{"formula": "SbPO4", "sg": "P21/m", "xc": "HSE06@PBE", "calculated bandgap [eV]": 5.5}
{"formula": "diamond (carbon)", "case": "(110)-oriented surface, 5.0 Å slab, dangling bonds saturated with H", "xc": "non-SCC DFTB+LJ (tight binding)", "calculated bandgap [eV]": 8.9, "experimental value": "bulk C (diamond, Fd-3m): band gap 5.5 eV (bulk)"}
{"formula": "cubic LiZn (110) surface", "sg": "Pm-3m", "case": "8.6-Å-thick slab", "xc": "DFT (PBE)", "calculated bandgap [eV]": 0.0}
{"formula": "monoclinic AlInGa2O6", "sg": "Cm", "xc": "r²SCAN+D3(BJ)", "calculated bandgap [eV]": 2.5}
{"formula": "trigonal Ta2ZnS4", "sg": "P-3m1", "case": "atomically thin sheet, 2 monolayers", "xc": "LDA+SOC", "calculated bandgap [eV]": 0.0}
{"formula": "monoclinic SnGeSSe", "sg": "P21/m", "xc": "HSE06@PBE", "calculated bandgap [eV]": 1.1}
{"formula": "orthorhombic Ti2SiGe", "sg": "Pmmm", "xc": "DFT-LDA", "calculated bandgap [eV]": 0.0}
{"formula": "rhombohedral Sb2SSeTe", "sg": "R3m", "case": "atomically thin sheet, 1-layer slab", "xc": "PBE+D3(BJ)", "calculated bandgap [eV]": 1.0}
{"formula": "MoW2VS8", "sg": "Pmm2", "xc": "PBE+D3(BJ)", "calculated bandgap [eV]": 0.0}
{"formula": "hcp cobalt (0001) surface", "case": "7.9-Å-thick slab", "xc": "DFT-LDA", "calculated bandgap [eV]": 0.0, "experimental value": "bulk Co (P63/mmc): band gap 0 eV (a metal, no gap)"}
{"formula": "In3PAs2", "sg": "I-4m2", "case": "(100) surface, 6.4 Å film", "xc": "r2SCAN meta-GGA", "calculated bandgap [eV]": 0.8, "experimental value": "bulk In3PAs2 (alloy, F-43m): band gap 0.7 eV (0 K, transmission edge and photoluminescence)"}
{"formula": "trigonal Al4PAs2Sb (11-20) surface", "sg": "P3m1", "case": "4.1-Å-thick slab", "xc": "DFT (PBE)", "calculated bandgap [eV]": 1.8}
{"formula": "monoclinic W3Mo2 (100) surface", "sg": "C2/m", "case": "10.6-Å-thick slab", "xc": "DFT (PBEsol)", "calculated bandgap [eV]": 0.0}
{"formula": "monoclinic BiSb3Se6", "sg": "Cm", "xc": "DFT-LDA", "remark": "doubtful: the gap is so narrow that the bands may be crossed or inverted", "calculated bandgap [eV]": 0.0}
{"formula": "tetragonal HfWTe8 (110) surface", "sg": "P422", "case": "9.3-Å-thick slab", "xc": "DFT (PBE)", "calculated bandgap [eV]": 0.0}
{"formula": "c-silicon (111) surface", "case": "9.5 Å slab, dangling bonds saturated with H", "xc": "HSE06 hybrid DFT", "calculated bandgap [eV]": 1.8, "experimental value": "bulk Si (diamond cubic, Fd-3m): band gap 1.12 eV (300 K, absorptance spectroscopy with Tauc analysis)"}
{"formula": "monoclinic Ga2PAs (001) surface", "sg": "C2/m", "case": "13.6-Å-thick slab", "xc": "PBEsol+D3(BJ)", "calculated bandgap [eV]": 0.0, "experimental value": "bulk GaP0.5As0.5 (alloy, F-43m): band gap 2.05 eV"}
{"formula": "monoclinic NaCaHSiO4", "sg": "P21", "xc": "HSE06@PBE", "calculated bandgap [eV]": 6.4}
{"formula": "Au2Ni3Sn2", "sg": "C2/m", "case": "(001) surface, 10.0 Å film", "xc": "DFT (PBE)", "calculated bandgap [eV]": 0.0}
{"formula": "rhombohedral HfSiC2 (11-20) surface", "sg": "R3m", "case": "6.6-Å-thick slab", "xc": "HSE06@PBE", "calculated bandgap [eV]": 1.6}
{"formula": "tetragonal Sb2O2BrI", "sg": "P4mm", "case": "atomically thin sheet, 2 monolayers", "xc": "RPBE+D3", "calculated bandgap [eV]": 0.6}
{"formula": "HfWFe4", "sg": "P63mc", "xc": "r2SCAN meta-GGA", "calculated bandgap [eV]": 0.0}
{"formula": "orthorhombic Ta2Se5", "sg": "Pmmn", "xc": "HSE06@PBE", "calculated bandgap [eV]": 1.3}
{"formula": "hcp Sr", "sg": "P63/mmc", "case": "(10-10) surface, 10.8 Å film", "xc": "r2SCAN meta-GGA", "calculated bandgap [eV]": 0.0, "experimental value": "bulk Sr (phase not stated): band gap 0 eV (metallic, no gap)"}
{"formula": "ZrGeO4", "sg": "I41/a", "case": "(001) surface, 7.9 Å film", "xc": "HSE06@PBE", "calculated bandgap [eV]": 5.7}
{"formula": "InAlP2", "sg": "P3m1", "case": "(11-20) surface, 4.0 Å film", "xc": "HSE06 hybrid DFT", "calculated bandgap [eV]": 2.8, "experimental value": "Al0.5In0.5P (alloy, F-43m): smallest direct gap 2.61 eV (film, 6e+17 carriers per cm³, p-type cladding layer in laser structure, photoreflectance)"}
{"formula": "rhombohedral InAlN2 (11-20) surface", "sg": "R-3m", "case": "9.2-Å-thick slab", "xc": "r²SCAN+D4", "remark": "doubtful: so small a gap may close between the k-points", "calculated bandgap [eV]": 0.1, "experimental value": "Al0.5In0.5N (alloy, wurtzite, P63mc): optical gap 2.56 eV (film, sputtered on sapphire, degenerate n-type 10^20-10^21 cm-3, Burstein-Moss shifted)"}
{"formula": "rhombohedral CaNiPI", "sg": "R3m", "case": "atomically thin sheet, 1-layer slab", "xc": "DFT (PBE)", "calculated bandgap [eV]": 0.0}
{"formula": "CdI2-type magnesium iodide", "sg": "P-3m1", "case": "atomically thin sheet, 2 monolayers", "xc": "PBE+D3", "calculated bandgap [eV]": 3.6}
{"formula": "PtCuAl4", "sg": "Cmme", "case": "(110) surface, 6.6 Å film", "xc": "r²SCAN+rVV10", "calculated bandgap [eV]": 0.0}
{"formula": "β1-NiZn", "sg": "P4/mmm", "case": "(110) surface, 5.7 Å film", "xc": "DFT (PBE)", "calculated bandgap [eV]": 0.0}
{"formula": "Sb2Te3", "sg": "R-3m", "case": "sheet, 3 layers", "xc": "HSE06 hybrid DFT", "calculated bandgap [eV]": 0.4, "experimental value": "bulk Sb2Te3 (tetradymite, R-3m): band gap 0.3 eV (298 K)"}